According to LDA, rock-salt SrO [Fm3̄m, No. 225] has a calculated largest energy gap near the Fermi level of 3.176 eV and a calculated energy gap between occupied and unoccupied states of 3.176 eV. In experiments on it, the band gap is 5.8 eV.

According to DD-RSH-CAM, hexagonal lanthanum zinc nitride (LaZn₃N₃) [P6₃/mmc, No. 194] has a calculated largest energy gap near the Fermi level of 1.962 eV and a calculated energy gap between occupied and unoccupied states of 1.962 eV.

At the HSE06 level, Cl(Se) in orthorhombic Ba₂TiS₃Se [Immm, No. 71] (on 1 of 5 sublattice sites) (remark: doubtful: a missing or small moment may come from starting with too little spin, or none) shows a calculated largest energy gap near the Fermi level of 0.659 eV, a calculated energy gap between occupied and unoccupied states of 0.000 eV, a total magnetic moment per cell of 0.000 Bohr magnetons and a maximum site-projected spin moment of 0.000 Bohr magnetons.

According to r²SCAN+rVV10, As(S) in tetragonal Al₂CS [I4̄2d, No. 122] (on 1 of 10 sublattice sites) has a calculated largest energy gap near the Fermi level of 1.370 eV and a calculated energy gap between occupied and unoccupied states of 0.106 eV.

At the HSE12 level, a neutral He interstitial in RbTlC2O6 [R-3] (40-atom cell) shows a calculated largest energy gap near the Fermi level of 3.894 eV and a calculated energy gap between occupied and unoccupied states of 3.894 eV.

At the HSEsol level, Te(Br) in rhombohedral CsBrF₆ [R3̄m, No. 166] (on 1 of 4 sublattice sites) shows a calculated largest energy gap near the Fermi level of 1.925 eV, a calculated energy gap between occupied and unoccupied states of 1.762 eV, a total magnetic moment per cell of 1 Bohr magnetons and a maximum site-projected spin moment of 0.260 Bohr magnetons.

At the DD-PBE0 level, Lu(Gd) in orthorhombic rubidium gadolinium copper sulfide (RbGd₂CuS₄) [Cmcm, No. 63] (x_Lu = 25%) shows a calculated largest energy gap near the Fermi level of 1.694 eV, a calculated energy gap between occupied and unoccupied states of 1.694 eV, a total magnetic moment per cell of 21 Bohr magnetons and a maximum site-projected spin moment of 6.831 Bohr magnetons.

At the r²SCANh level, Bi substituting for Po in Cd2SPo [I-42d] (1 in 8) (remark: doubtful) shows a calculated largest energy gap near the Fermi level of 0.377 eV and a calculated energy gap between occupied and unoccupied states of 0.377 eV.

According to HSE06, neutral V(Cd) (site 6 of 6) in rhombohedral MgCd₆Se₆Te [R3m, No. 160] (simulation box of 42 atoms) (remark: doubtful: the run may have ended in a false, metastable or unconverged electronic or spin state) has a calculated largest energy gap near the Fermi level of 1.220 eV and a calculated energy gap between occupied and unoccupied states of 0.000 eV.

At the evGW0@r²SCAN level, neutral In(Ga) in tetragonal ordered In₀.₅Ga₀.₅N [P4̄m2, No. 115] (simulation box of 32 atoms) shows a calculated largest energy gap near the Fermi level of 1.016 eV and a calculated energy gap between occupied and unoccupied states of 1.016 eV. When In0.5Ga0.5N (alloy, wurtzite, P63mc) is measured, the band gap is 1.75 eV (film, 295 K, optical absorption).

At the r2SCAN level, neutral V(Rb) (site 1 of 3) in rhombohedral rubidium bismuth fluoride (Rb₃BiF₆) [R3, No. 146] (simulation box of 30 atoms) shows a calculated largest energy gap near the Fermi level of 4.736 eV and a calculated energy gap between occupied and unoccupied states of 0.563 eV.

At the N12 level, neutral Sᵢ in monoclinic ordered Hf₀.₅Ti₀.₅S₂ [P2₁/m, No. 11] (simulation box of 36 atoms) shows a calculated largest energy gap near the Fermi level of 0.503 eV and a calculated energy gap between occupied and unoccupied states of 0.503 eV.

At the TM level, Sb(S) (site 1 of 3) in orthorhombic Li₂B₂S₅ [Cmcm, No. 63] (on 1 of 30 sublattice sites) shows a calculated largest energy gap near the Fermi level of 1.585 eV and a calculated energy gap between occupied and unoccupied states of 0.619 eV.

At the PBEsol level, neutral V(Zn) (site 5 of 5) in trigonal MgZn₅S₅Se [P3m1, No. 156] (simulation box of 36 atoms) (remark: doubtful) shows a calculated largest energy gap near the Fermi level of 1.727 eV.

At the evGW0@r²SCAN level, diamond-cubic Ge [Fd3̄m, No. 227] (remark: doubtful: the k-points may have missed a band edge, or a crossing of bands) shows a calculated largest energy gap near the Fermi level of 0.931 eV and a calculated energy gap between occupied and unoccupied states of 0.931 eV.

According to TASK, Ba3In2P4 [C2/c] has a calculated largest energy gap near the Fermi level of 2.178 eV and a calculated energy gap between occupied and unoccupied states of 2.178 eV.

According to HSE06, Bi(Zn) in wurtzite-derived ZnSiN₂ (on 1 of 8 sublattice sites) has a calculated largest energy gap near the Fermi level of 1.569 eV, a calculated energy gap between occupied and unoccupied states of 1.200 eV, a total magnetic moment per cell of 1 Bohr magnetons and a maximum site-projected spin moment of 0.169 Bohr magnetons.

At the r2SCAN level, neutral V(Se) (site 1 of 5) in triclinic ordered ZnS₀.₁₂₅Se₀.₈₇₅ [P1, No. 1] (simulation box of 32 atoms) shows a calculated largest energy gap near the Fermi level of 2.098 eV and a calculated energy gap between occupied and unoccupied states of 2.098 eV.

At the HSE06 level, SrZrGeO5 [C2/c] shows a calculated largest energy gap near the Fermi level of 5.492 eV and a calculated energy gap between occupied and unoccupied states of 5.492 eV.

According to HSE06, orthorhombic Ga₃AlP₃As [Pmm2, No. 25] has a calculated largest energy gap near the Fermi level of 2.077 eV and a calculated energy gap between occupied and unoccupied states of 2.077 eV.

At the HSE06 level, P(O) (5-fold site) in rhombohedral barium vanadium oxide (Ba₃V₂O₈) [R3̄m, No. 166] (x_P = 12.5%) shows a calculated largest energy gap near the Fermi level of 1.435 eV, a calculated energy gap between occupied and unoccupied states of 1.158 eV, a total magnetic moment per cell of 1 Bohr magnetons and a maximum site-projected spin moment of 0.436 Bohr magnetons. In the lab, undoped Ba3V2O8 (R-3m) shows an optical gap of 3.57 eV (powder, diffuse reflectance edge).

According to DD-RSH-CAM, neutral V(H) (site 2 of 3) in rhombohedral ordered Rb₀.₈K₀.₂H [R3̄m, No. 166] (simulation box of 40 atoms) has a calculated largest energy gap near the Fermi level of 2.887 eV, a calculated energy gap between occupied and unoccupied states of 2.390 eV, a total magnetic moment per cell of 1 Bohr magnetons and a maximum site-projected spin moment of 0.016 Bohr magnetons.

At the TM level, Ag(Zn) (site 1 of 3) in monoclinic magnesium zinc oxide (Mg₂Zn₅O₇) [C2/m, No. 12] (on 1 of 15 sublattice sites) shows a calculated largest energy gap near the Fermi level of 0.560 eV and a calculated energy gap between occupied and unoccupied states of 0.321 eV.

According to LDA, P(Ge) in monoclinic ordered Ge₀.₁₂₅Si₀.₈₇₅ [C2/m, No. 12] (on 1 of 6 sublattice sites) (remark: doubtful: the cells may differ in a second way, such as a distortion that only some of them made, so their differences needn't come from the stated change) has a calculated largest energy gap near the Fermi level of 0.359 eV.

According to HSE06, S(Sb) in trigonal strontium manganese antimonide (SrMn₂Sb₂) [P3̄m1, No. 164] (on 1 of 12 sublattice sites) has a calculated largest energy gap near the Fermi level of 0.653 eV and a calculated energy gap between occupied and unoccupied states of 0.000 eV.

At the HSE06 level, triclinic Ni₆V₆O₁₉Cl₂ [P1, No. 1] (pair in the far arrangement) (remark: doubtful) shows a calculated largest energy gap near the Fermi level of 2.171 eV, a calculated energy gap between occupied and unoccupied states of 2.171 eV, a total magnetic moment per cell of 12 Bohr magnetons and a maximum site-projected spin moment of 1.753 Bohr magnetons.

According to HSE06, Eu(La) in monoclinic LaTaO₄ [P2₁/c, No. 14] (on 1 of 4 sublattice sites) (remark: doubtful) has a calculated largest energy gap near the Fermi level of 3.424 eV.

According to M05, neutral V(Te) (next to 4 Cd) in tetragonal magnesium cadmium zinc telluride (Mg₂Cd₂ZnTe₅) [I4̄m2, No. 119] (simulation box of 50 atoms) has a calculated largest energy gap near the Fermi level of 2.986 eV and a calculated energy gap between occupied and unoccupied states of 2.986 eV.

At the evGW0@r²SCAN level, bixbyite In₂O₃ [Ia3̄, No. 206] shows a calculated largest energy gap near the Fermi level of 2.101 eV and a calculated energy gap between occupied and unoccupied states of 2.101 eV. When In2O3 (Ia-3) is measured, the band gap is 2.9 eV (cubic bixbyite).

At the r²SCANh level, In(Ge) (4-fold site) in titanite-type CaGe₂O₅ [C2/c, No. 15] (on 1 of 8 sublattice sites) shows a calculated largest energy gap near the Fermi level of 2.910 eV, a calculated energy gap between occupied and unoccupied states of 0.487 eV, a total magnetic moment per cell of 1 Bohr magnetons and a maximum site-projected spin moment of 0.256 Bohr magnetons.

At the HSE06 level, Mg2Cd4SeTe5 [Pmm2] shows a calculated largest energy gap near the Fermi level of 1.920 eV and a calculated energy gap between occupied and unoccupied states of 1.920 eV.

At the SCAN+rVV10 level, neutral Co(N) in cubic K₂NaCoN₆O₁₂ [Fm3̄, No. 202] (simulation box of 44 atoms) shows a calculated largest energy gap near the Fermi level of 1.485 eV and a calculated energy gap between occupied and unoccupied states of 1.485 eV.